{"compound": "rhombohedral PbSiAs2", "space_group": "R3m", "method": "PBE+D3(BJ)", "density [g/cm³]": 5.637, "mean distance to the nearest neighbour [Å]": 2.458, "lattice constant a [Å]": 3.882, "lattice constant c [Å]": 26.07, "mean distance from the Si site to its 4 nearest neighbours [Å]": 2.430}
{"compound": "Cu2MnSnSe4", "space_group": "Amm2", "observed": "Cu2MnSnSe4 (tetragonal, I-42m): density 5.42 g/cm³ (experimental density)", "method": "PBE", "density [g/cm³]": 5.265, "mean distance to the nearest neighbour [Å]": 2.467}
{"compound": "trigonal Au2ZnSnO4", "space_group": "P-3m1", "method": "LDA", "density [g/cm³]": 9.978, "lattice constant a [Å]": 3.155, "mean distance from the Zn site to its 6 nearest neighbours [Å]": 2.065}
{"compound": "RhCo", "space_group": "R-3m", "method": "PBEsol", "density [g/cm³]": 11.00, "mean distance to the nearest neighbour [Å]": 2.567, "lattice constant a [Å]": 2.604, "lattice constant c [Å]": 12.48, "mean distance from the Rh site to its 12 nearest neighbours [Å]": 2.585}
{"compound": "Ta2RuNiSi2", "space_group": "R-3m", "method": "LDA", "density [g/cm³]": 10.03, "mean distance to the nearest neighbour [Å]": 2.466, "lattice constant a [Å]": 3.947, "lattice constant c [Å]": 21.27, "mean distance from the Ta site to its 7 nearest neighbours [Å]": 2.642}
{"compound": "orthorhombic Hf2CoRu3Si4", "space_group": "C222", "method": "PBEsol", "density [g/cm³]": 9.387, "mean distance to the nearest neighbour [Å]": 2.430, "lattice constant a [Å]": 5.598, "lattice constant b [Å]": 9.387, "lattice constant c [Å]": 5.599, "mean distance from the Ru site to its 4 nearest neighbours [Å]": 2.323}
{"compound": "orthorhombic Ca3SiO", "space_group": "Imma", "observed": "a = 6.668, b = 9.43, c = 6.668 Å (single crystal, 295 K, single-crystal XRD, on the paper's own axes)", "method": "r2SCAN", "density [g/cm³]": 2.631, "mean distance to the nearest neighbour [Å]": 2.505, "lattice constant a [Å]": 6.636, "lattice constant b [Å]": 9.388, "lattice constant c [Å]": 6.658, "mean distance from the Si site to its 12 nearest neighbours [Å]": 3.325}
{"compound": "tetragonal ordered KCl0.5Br0.5", "space_group": "P4/mmm", "method": "PBE", "density [g/cm³]": 2.627, "mean distance to the nearest neighbour [Å]": 3.393, "lattice constant a [Å]": 3.940, "lattice constant c [Å]": 7.883, "mean distance from the K site to its 14 nearest neighbours [Å]": 3.639}
{"compound": "orthorhombic ScBN2", "space_group": "Pmm2", "method": "rev-vdW-DF2", "density [g/cm³]": 3.178, "mean distance to the nearest neighbour [Å]": 1.592, "lattice constant a [Å]": 4.762, "lattice constant b [Å]": 6.361, "lattice constant c [Å]": 5.781, "mean distance from the Sc site to its 3 nearest neighbours [Å]": 2.111}
{"compound": "tetragonal InGe", "space_group": "I-4m2", "method": "PBEsol", "density [g/cm³]": 7.091, "mean distance to the nearest neighbour [Å]": 2.816, "lattice constant a [Å]": 5.433, "lattice constant c [Å]": 2.974, "mean distance from the In site to its 6 nearest neighbours [Å]": 2.869}
{"compound": "Sn2S3Se", "space_group": "P3m1", "method": "PBE+D3(BJ)", "density [g/cm³]": 4.901, "mean distance to the nearest neighbour [Å]": 2.612, "lattice constant a [Å]": 3.712, "lattice constant c [Å]": 11.72, "mean distance from the Sn site to its 6 nearest neighbours [Å]": 2.620}
{"compound": "monoclinic Sc4InGaN6", "space_group": "Cm", "method": "PBEsol", "density [g/cm³]": 5.558, "mean distance to the nearest neighbour [Å]": 2.195, "lattice constant a [Å]": 10.39, "lattice constant b [Å]": 3.173, "lattice constant c [Å]": 8.973, "β of the conventional cell [°]": 115.1}